DFT results

Task: estimate the PET-MAD-S 1.6 (machine-learned potential) result for orthorhombic Sn3GeO8 (Immm, orthorhombic) (uniaxial strain ε = -1.5% along [010]).
Answer: total energy per atom referenced to zero strain 2.797 meV per atom and uniaxial stress (tension positive) -5.369 GPa

Q: What does GGA-PBEsol give for rock-salt germanium(II) telluride?
A: The mean atomic volume is 25.8 Å^3/atom.
In the lab, it shows a volume of 27.27 Å³/atom (diffraction).

Task: estimate the r2SCAN meta-GGA result for orthorhombic YAgSTe (Pmm2, orthorhombic).
Answer: length of lattice vector a 4.425 angstrom, unit-cell parameter b 5.156 angstrom, c-axis lattice parameter 4.540 angstrom, density ρ 5.713 g/cc, mean NN distance 2.670 angstrom and shortest Ag–X distance (X in the first shell) 2.580 angstrom

Task: estimate the GGA-PBE result for RbO3Cl (R3m) (+0.8% uniaxial strain along [1-100]).
Answer: mean atomic volume 19.6 Å^3/atom
Experiment gives unstrained RbO3Cl (R3m) a volume of 17.51 Å³/atom (diffraction).